Computed values

TiMoSSe3 [P3m1], -1% biaxial strain in the (0001) plane by GFN1-xTB (tight binding) (remark: doubtful: it relaxed to a cell whose proportions differ from the given one's by over 8%) -> volume per atom 18.9 Å³/atom
barium scandium manganese oxide Ba5ScMn2O10 [I4/mmm] by PBE+U -> volume per atom 16.1 Å³/atom
Ge2HfTiO6 [Pmm2] by GGA-PBE -> volume per atom 13.5 Å³/atom
thallous iodide [Fm-3m] by rev-vdW-DF2 -> volume per atom 42.6 Å³/atom; vs measured: TlI (Pm-3m): volume 36.99 Å³/atom (diffraction)
SnGeC2 [Cm], under biaxial strain of +0.5% in the (001) plane by r²SCAN -> volume per atom 14.0 Å³/atom
intermetallic CoPd [P-6m2], -1.2% strain applied along the [11-20] axis by GGA-PBEsol -> volume per atom 12.7 Å³/atom
InGaPAs [Pm], under biaxial strain of -1.5% in the (100) plane by r²SCAN -> volume per atom 23.6 Å³/atom
intermetallic KMgBi [P4/nmm] by r²SCAN -> volume per atom 33.6 Å³/atom
Cu3In3N2Bi2 [P4mm] by GGA-PBE -> volume per atom 20.1 Å³/atom
gallium(III) antimonide by PET-OMat-S (machine-learned potential) -> volume per atom 30.0 Å³/atom
intermetallic LiAg [P3m1], +1% strain applied along the [11-20] axis by GGA-PBE -> volume per atom 17.6 Å³/atom; vs measured: unstrained LiAg (Pm-3m): volume 15.90 Å³/atom (diffraction)
lanthanum(III) oxide [Pnma] by GGA-PBE -> volume per atom 16.2 Å³/atom; vs measured: La2O3 (Ia-3): volume 18.62 Å³/atom (diffraction)
bcc indium metal, -1% strain applied along the [111] axis by GGA-PBEsol -> volume per atom 26.0 Å³/atom; vs measured: unstrained In (I4/mmm): volume 26.02 Å³/atom (diffraction)
barium silver oxide BaAg2O2 [I41/amd], under biaxial strain of +0.5% in the (110) plane by PET-OMat-S (machine-learned potential) -> volume per atom 19.4 Å³/atom
hafnium zirconium nitride Hf4Zr3N7 [R-3m] by r²SCAN -> volume per atom 11.7 Å³/atom
ZnSnN2 [P-4m2] by GGA-PBEsol -> volume per atom 13.6 Å³/atom
Sr2HfZrO6 [P4/mmm] by DFT-LDA -> volume per atom 13.6 Å³/atom
ScH2F [P4/mmm] by GGA-PBEsol -> volume per atom 15.0 Å³/atom
defect chalcopyrite cadmium gallium telluride, -0.75% strain applied along the [001] axis by GGA-PBEsol -> volume per atom 31.2 Å³/atom; vs measured: unstrained CdGa2Te4 (I-4): volume 31.32 Å³/atom (diffraction)
VRuO4 [Cmmm] by DFT-LDA -> volume per atom 9.6 Å³/atom
Zn4SSeTe2 [P3m1] by GGA-PBE -> volume per atom 25.6 Å³/atom
magnesium zinc oxide Mg2ZnO3 [P-3m1], under biaxial strain of +1% in the (0001) plane by rigid-ion Morse (force field) -> volume per atom 9.5 Å³/atom
CaCdAsI [Pmm2] by PBE+D4 -> volume per atom 37.8 Å³/atom
LaYSc2O6 [P-6m2], +3% uniaxial strain along [1-100] by GGA-PBE -> volume per atom 14.7 Å³/atom